Calculated properties

When zinc-blende mercury selenide (space group F-43m, no. 216) ((111) in-plane biaxial strain of -2.4%) is calculated with r2SCAN, the volume is 29 Å³/atom. Experiment gives unstrained HgSe (F-43m) a volume of 27.98 Å³/atom (diffraction).

When cubic rubidium sulfide is calculated with PBEsol, the volume is 38 Å³/atom. When Rb2S (Fm-3m) is measured, the volume is 37.31 Å³/atom (diffraction).

We ran r2SCAN on RuFeTe2Se2 (space group P2/m) ((100) plane strained biaxially by +1%) (remark: doubtful) and found that its volume is 20 Å³/atom.

When monoclinic Al$_{2}$B$_{3}$N$_{3}$P$_{2}$ (space group Cm, no. 8) (5 GPa) is calculated with SevenNet-0 (machine-learned potential), the volume is 10 Å³/atom.

We ran PET-OMat-S (machine-learned potential) on rhombohedral YbMnO$_{2}$ (space group R-3m, no. 166) (remark: not the ground state) and found that its volume is 12 Å³/atom.

We ran PBEsol on tetragonal ordered Ba$_{0.5}$Ca$_{0.5}$WO$_{4}$ (space group I-4, no. 82) and found that its volume is 15 Å³/atom.

When orthorhombic ordered Zr$_{0.5}$Ti$_{0.5}$GeSi (space group F222, no. 22) is calculated with rev-vdW-DF2, the volume is 16 Å³/atom.

When rhombohedral PtNi (space group R-3m, no. 166) is calculated with PBEsol, the volume is 13 Å³/atom.

We ran PET-OMAD-S (machine-learned potential) on rhombohedral ordered In$_{0.5}$GaAl$_{0.5}$O$_{3}$ (space group R3, no. 146) (R3 atomic arrangement with 77% mixed pairs) and found that its volume is 10 Å³/atom.

We ran PET-OMat-S (machine-learned potential) on trigonal In$_{2}$GaP$_{3}$ (space group P3m1, no. 156) (+0.75% axial strain in the [0001] direction) and found that its volume is 25 Å³/atom.

When cubic GeZrO$_{3}$ (space group Pm-3m, no. 221) is calculated with vdW-DF-cx, the volume is 14 Å³/atom.

When orthorhombic nickel monosilicide (space group Pnma, no. 62) (+1% axial strain in the [010] direction) is calculated with GFN1-xTB (tight binding) (remark: doubtful: it relaxed to a cell whose proportions differ from the given one's by over 8%), the volume is 14 Å³/atom. When unstrained NiSi (Pnma) is measured, the volume is 12.10 Å³/atom (diffraction).

We ran PET-OMat-S (machine-learned potential) on cubic iron germanium sulfide (space group Fd-3m, no. 227) ((001) in-plane biaxial strain of -1.6%) and found that its volume is 16 Å³/atom.

We ran PBEsol on hexagonal Ga$_{2}$AlN$_{3}$ (space group P6$_{3}$mc, no. 186) and found that its volume is 11 Å³/atom.

We ran rigid-ion Morse (force field) on cubic ordered Ca$_{0.5}$Sr$_{0.5}$Ti$_{0.5}$Zr$_{0.5}$O$_{3}$ (space group F-43m, no. 216) and found that its volume is 13 Å³/atom.

We ran LDA on hexagonal BiVS$_{4}$ (space group P-6m2, no. 187) (remark: doubtful) and found that its volume is 19 Å³/atom.

We ran PBEsol on ScNbO4 (space group P-4m2) (at 5 GPa) and found that its volume is 10 Å³/atom.

When PdAuAg6In4 (space group Cm) is calculated with PBEsol, the volume is 18 Å³/atom.

When cubic manganese sulfide (space group Fm-3m, no. 225) is calculated with r2SCAN (remark: not the ground state), the volume is 18 Å³/atom. Experimentally, it has a volume of 17.82 Å³/atom (diffraction).

When cubic TiGe (space group F-43m, no. 216) is calculated with PBEsol, the volume is 24 Å³/atom.

When orthorhombic Ag$_{2}$CuSn (space group Pmm2, no. 25) (+2% axial strain in the [010] direction) is calculated with PBEsol, the volume is 17 Å³/atom.

We ran PET-OMAD-S (machine-learned potential) on orthorhombic HfMoN$_{2}$ (space group Pnnm, no. 58) (-1% axial strain in the [010] direction) and found that its volume is 11 Å³/atom.

When monoclinic TaVSe$_{5}$ (space group C2/m, no. 12) is calculated with PBE, the volume is 28 Å³/atom.

We ran r2SCAN on orthorhombic La$_{2}$Ag$_{3}$Pd$_{3}$Al$_{4}$ (space group Amm2, no. 38) ((100) in-plane biaxial strain of -2.4%) and found that its volume is 19 Å³/atom.

When hexagonal silicon carbide (space group P-6m2, no. 187) is calculated with GFN1-xTB (tight binding), the volume is 12 Å³/atom. As measured, SiC (R3m) has a volume of 10.35 Å³/atom (diffraction).

We ran r2SCAN on bcc vanadium and found that its volume is 13 Å³/atom. In the lab, it shows a volume of 13.86 Å³/atom (diffraction).

When rhombohedral ScYO$_{3}$ (space group R3c, no. 161) is calculated with PBE, the volume is 13 Å³/atom.

When tetragonal SnPb$_{2}$S$_{3}$ (space group I4/mmm, no. 139) (+1.5% axial strain in the [001] direction) is calculated with AM05+SOC, the volume is 25 Å³/atom.

We ran Stillinger-Weber (force field) on rhombohedral ordered Cd$_{0.5}$Zn$_{0.5}$Se (space group R3m, no. 160) and found that its volume is 25 Å³/atom.

When rhombohedral AlB$_{3}$N$_{4}$ (space group R3m, no. 160) (3 GPa) is calculated with PBE, the volume is 7 Å³/atom.

When trigonal ordered Cd$_{0.5}$Zn$_{0.5}$O (space group P3m1, no. 156) is calculated with PBEsol, the volume is 14 Å³/atom.

When tetragonal tungsten disulfide (space group I-42d, no. 122) is calculated with MACE-MPA-0 (machine-learned potential), the volume is 23 Å³/atom. Experiment gives WS2 (R3m) a volume of 17.74 Å³/atom (diffraction).